First-principles data

| crystal | space group | system | observed | theory | remark | result |
|---|---|---|---|---|---|---|
| YSc4GaN6 | Cmmm | - | - | r2SCAN+rVV10 | - | calculated minimum direct band gap 0.742 eV |
| rhombohedral bismuth selenide | - | - | volume = 28.38 Å³/atom (diffraction) | DFT (LDA) | - | volume 27.3 Å^3/atom |
| ordered Hf0.5Ti0.5CuGe | I4mm | (110) in-plane biaxial strain of +3.6% | - | DFT (PBEsol) | - | volume 15.9 Å^3/atom |
| ordered Sn0.5Ge0.25Si0.25O2 | Pm | (001) in-plane biaxial strain of -1.5% | - | DFT (PBEsol) | - | cell parameter a 4.437 Å; b lattice parameter 2.970 Å; c-axis length 9.327 Å; ρ_calc 6.298 g/cm^3; average distance from each atom to its closest neighbor 1.897 Å; minimum first-shell distance around Si 1.764 Å |
| SrSnO2 | R3m | - | - | PW91 | - | mh* (harmonic average over directions) 1.389 m_e |
| PbSrHfTiO6 | F-43m | - | - | PBEsol+U | doubtful | mh* (harmonic average over directions) 1.401 m_e |
| ZrHf2S4Se2 | P3m1 | +1% biaxial strain parallel to (0001), zero out-of-plane strain | - | r2SCAN+rVV10 | - | mh* (harmonic average over directions) 0.344 m_e |
| delafossite CuInO2 | R-3m | - | volume = 13.60 Å³/atom (diffraction) | PET-MAD-S 1.6 (machine-learned potential) | - | volume 13.6 Å^3/atom |
| Co3Sn2 | R-3m | +4.5% biaxial strain parallel to (0001), zero out-of-plane strain | - | SevenNet-0 (machine-learned potential) | - | E_strained − E_unstrained 44.96 meV per atom; half-trace of the in-plane stress tensor (compression negative) 9.228 GPa |
| InAlSb2 | P-4m2 | -1.5% biaxial strain in the (001) plane | - | HSE06@PBE | - | calculated minimum direct band gap 0.924 eV |
| tantalum nitride | P6_3/mmc | - | volume = 9.89 Å³/atom (diffraction) | DFT (PBEsol) | - | volume 10.5 Å^3/atom |
| Sr2ScTaO6 | C2/m | - | - | DFT (PBE) | - | average of the 6 shortest interatomic distances from the Sc site 2.114 Å |
| ordered Sn0.625Si0.375 | P1 | (001) in-plane biaxial strain of -2.4% | - | DFT (PBEsol) | - | N(E) within ~0.2 eV of EF 0.300 states/eV per atom; E_strained − E_unstrained 9.039 meV per atom; half-trace of the in-plane stress tensor (compression negative) -2.348 GPa |
| InGa2SbN4 | P-42m | - | - | SevenNet-l3i5 (machine-learned potential) | - | compression modulus 145 GPa |
| ordered PtS0.5Se1.5 | P3m1 | +1.2% [11-20] uniaxial strain | - | PBE+D3(BJ) | - | mean transverse normal strain -0.464 % |
| pyrite-type iridium oxide | - | +2% biaxial strain parallel to (111), zero out-of-plane strain | - | DFT (PBEsol) | - | wavenumber of the lowest-lying optical phonon at the Brillouin zone centre (negative if imaginary) 178.9 1/cm |
| ordered Ge0.25Sn0.75O | - | freestanding sheet | - | vdW-DF-cx | doubtful | VBM depth below vacuum 5.00 eV |
| Li3SbS4 | I-42m | - | - | MACE-MPA-0 (machine-learned potential) | - | volume 22.2 Å^3/atom |
| HfZrS4 | - | sheet, +3% biaxial strain in its plane | - | DFT (r2SCAN) | - | average distance from each atom to its closest neighbor 2.572 Å; thickness between the outermost atoms 2.784 Å; minimum first-shell distance around Zr 2.589 Å; maximum first-shell Zr–neighbour separation r_max 2.599 Å |
| ordered Ba0.5Sr0.5TiO3 | R3m | - | Ba0.5Sr0.5TiO3 (alloy, Pm-3m): optical gap = 3.2 eV (film, spin-coated at 8000 rpm on Si(100), annealed 850 C, reflectance Tauc plot) | HSEsol | - | calculated band gap 3.72 eV |
| zincblende gallium antimonide | - | - | - | DFT (LDA) | - | volume 27.8 Å^3/atom |
| GaScInN3 | Imm2 | - | - | DFT (PBEsol) | - | mh* (harmonic average over directions) 0.461 m_e |
| HfGe | F-43m | - | - | DFT (PBE) | without LO-TO splitting | highest phonon wavenumber at q = 0 (without LO–TO splitting) 197 1/cm |
| 2H-tin disulfide | - | +1% [1-100] uniaxial strain | unstrained SnS2 (CdI2 type, P-3m1): smallest direct gap = 2.88 eV (single crystal, forbidden direct transitions, optical absorption) | PBEsol+D3 | - | calculated minimum direct band gap 1.288 eV |
| Bi3SbSe3Te3 | Cm | - | - | SevenNet-l3i5 (machine-learned potential) | - | volume 33.0 Å^3/atom |
| SrPbTi2O6 | Pmm2 | applied [001]–[100] shear of +3% | - | DFT (PBEsol) | - | E_strained − E_unstrained 2.431 meV per atom; shear stress 2.237 GPa |
| NaSb | P4/mmm | fixed NaBi cell | - | DFT (PBE) | - | N(E) within ~0.2 eV of EF 0.431 states/eV per atom; average electron speed at the Fermi level 9.308 10⁵ m/s |
| Li2BiSbS4 | Pmma | - | - | DFT (LDA) | - | volume 20.3 Å^3/atom |
| Rb4SeS4 | P-43m | - | - | DFT (PBEsol) | - | mh* (harmonic average over directions) 6.949 m_e |
| ordered Cd0.8Zn0.2O | I4/m | - | - | DFT (PBE) | - | volume 13.0 Å^3/atom |
| MgCd2Zn3O6 | Cm | -3% [001] uniaxial strain | - | DFT (PBEsol) | - | maximum first-shell Cd–neighbour separation r_max 2.186 Å; mean transverse normal strain 1.204 % |
| GaAl5As6 | Pmm2 | -1.5% biaxial strain in the (001) plane | - | PET-OMat-S+D3(BJ) (machine-learned potential) | - | volume 22.5 Å^3/atom |